formula	symmetry	system	method	remark	result	observed
ScF3	R-3c	-	DFT (PBEsol)	-	cell volume per atom 16.2 Å3/atom	ScF3 (Pm-3m): volume 16.15 Å³/atom (300 K, diffraction)
KLi2SbS4	I-42m	-	AK13	-	average ε∞ 3.489; static refractive index n(0) averaged over directions 1.868; signed birefringence (nε − nω) -0.004	-
Sr2AlVO6	Fm-3m	-	hybrid DFT (HSE06)	-	computed energy gap 2.66 eV	-
Mo2PtNi	Pmm2	-	DFT (PBEsol)	without LO-TO splitting	maximum zone-center phonon frequency (no LO-TO splitting) 243 cm-1	-
Sr2SnO3F2	P4/nmm	-	BLYP	-	computed energy gap 1.86 eV	-
Sr3CaN4H2	P1	-	hybrid DFT (HSE06)	-	density of states within about 0.4 eV of the Fermi energy 0.189 states/eV per atom; alloy formation enthalpy from the C2/c parent compounds Sr2N2H and Ca2N2H 5.912 meV atom⁻¹	-
ordered Si0.5Ge0.375Sn0.125	Cm	-1% (001) biaxial strain	DFT (PBEsol)	-	cell volume per atom 23.0 Å3/atom	-
Au2SnSb	R-3m	-	optB88-vdW	without LO-TO splitting	maximum zone-center phonon frequency (no LO-TO splitting) 102 cm-1	-
LiZnBiF6	P3	-	AM05	-	hole effective mass mh* harmonically averaged over directions 2.589 mₑ	-
CuIn2	Fm-3m	-	hybrid DFT (HSE06)	-	ΔHf -0.06 eV/atom	-
SrMgC4	Cmmm	-	PET-MAD-S 1.6 (machine-learned potential)	-	ΔHf 0.08 eV/atom	-
Zr2Sn	I4/mmm	-	hybrid DFT (HSE06)	-	computed energy gap 0.00 eV	-
Mo2Si3C5	R3m	-	PBEsol+DMFT	-	computed energy gap 0.00 eV	-
WZrSiGe	Pmm2	-	hybrid DFT (HSE06)	-	computed energy gap 0.00 eV	-
calcium magnesium nitride	P-3m1	-	hybrid DFT (HSE06)	-	computed smallest direct gap 3.279 eV	band gap 3.2 eV (trigonal P-3m1, powder, 300 K, diffuse reflectance)
Sr3TiAl2O9	P-3m1	-	DFT (r2SCAN)	-	lattice constant a 5.419 angstrom; lattice parameter c 6.647 angstrom; density ρ 4.997 g/cm^3; average nearest-neighbor distance ⟨dNN⟩ 2.065 angstrom; shortest center-to-vertex distance in the Al coordination polyhedron 1.898 angstrom; longest Al–neighbour distance in the first coordination sphere 1.904 angstrom	-
tin diselenide	C2221	-	hybrid DFT (HSE06)	-	computed smallest direct gap 1.867 eV	SnSe2 (CdI2 type, P-3m1): smallest direct gap 1.62 eV (single crystal, 300 K, forbidden direct transitions, optical absorption edge)
VNbC	R3m	-	PET-OMAD-S (machine-learned potential)	-	ΔHf -0.46 eV/atom	-
CsHF	C2/m	at a pressure of 1.5 GPa	DFT (PBEsol)	-	ε(0) 6.3	-
Cd2GaBiO6	R3	at the lattice parameters of Cd2AlBiO6	MACE-MPA-0 (machine-learned potential)	-	wavenumber of the lowest-lying optical phonon at the Brillouin zone centre (negative if imaginary) 92.40 cm-1	-
Y2RuSi	P4/mmm	at the lattice parameters of Y2RuAl	DFT (PBEsol)	-	phonon-induced electrical resistivity parallel to the basal plane at 300 K 21.74 uOhm cm; phonon resistivity ρph parallel to c at T = 300 K 14.25 uOhm cm; total EPC strength λ 0.345; mean free path of electrons at 300 K 8.325 nm	-
MgIn2GeN4	Pm	-	DFT (PBEsol)	-	wavenumber of the lowest-lying optical phonon at the Brillouin zone centre (negative if imaginary) 82.99 cm-1	-
LaCuAl3	I4mm	-	optB88-vdW	-	wavenumber of the lowest-lying optical phonon at the Brillouin zone centre (negative if imaginary) 97.42 cm-1	-
NbMo5	Cmmm	-	DFT (PBEsol)	-	wavenumber of the lowest-lying optical phonon at the Brillouin zone centre (negative if imaginary) 147.9 cm-1	-
TaPd6Zn	P4/mmm	-	DFT-LDA	-	density of states within about 0.2 eV of the Fermi energy 0.463 states/eV per atom	-
Y4GaN5	Immm	at the lattice parameters of Sc4GaN5	hybrid DFT (HSE06)	-	computed smallest direct gap 1.395 eV	-
CrCu3	Fm-3m	-	DFT (PBEsol)	not the ground state	wavenumber of the lowest-lying optical phonon at the Brillouin zone centre (negative if imaginary) 168.8 cm-1	-
ZnInGaSe4	I-4	-	MACE-MPA-0 (machine-learned potential)	-	ΔHf -0.63 eV/atom	-
gallium telluride	R-3m	-1.5% axial strain in the [11-20] direction	r2SCAN+D3(BJ)	-	wavenumber of the lowest-lying optical phonon at the Brillouin zone centre (negative if imaginary) 48.39 cm-1	-
Mg2CuGaSe4	I-42m	uniaxially strained by +2.4% along [110], zero transverse strain	DFT-LDA	-	computed smallest direct gap 0.785 eV	-
BGaAl3As5	Imm2	-	DFT (r2SCAN)	-	cell volume per atom 21.0 Å3/atom	-
PbZn3Se2Te2	Pm	-	DFT (PBEsol)	-	GH 14.60 GPa; Hill-averaged Young's modulus 39.02 GPa; Poisson's ratio (Hill) 0.336; longitudinal sound velocity vl (polycrystalline) 3.099 km s⁻¹; polycrystalline shear wave velocity 1.539 km s⁻¹	-